At the vdW-DF2 level, C15 ZrCr2 (Fd-3m) shows a mean atomic volume of 15.9 A^3/atom. When it is measured, the volume is 15.65 Å³/atom (diffraction).
At the vdW-DF3-opt2 level, cubic GdPd₃ (Pm-3m) shows a mean atomic volume of 17.3 A^3/atom. Experimentally, GdPd3 (Pm-3m) has a volume of 16.98 Å³/atom (diffraction).
At the r2SCAN+D4 level, melilite-type Sr₂MgSi₂O₇ shows a mean atomic volume of 13.7 A^3/atom. As measured, it has a volume of 13.81 Å³/atom (293 K, diffraction).
According to optB88-vdW, rhombohedral RbClO₃ (R3m) has a mean atomic volume of 17.0 A^3/atom. When RbClO3 (R3m) is measured, the volume is 17.51 Å³/atom (diffraction).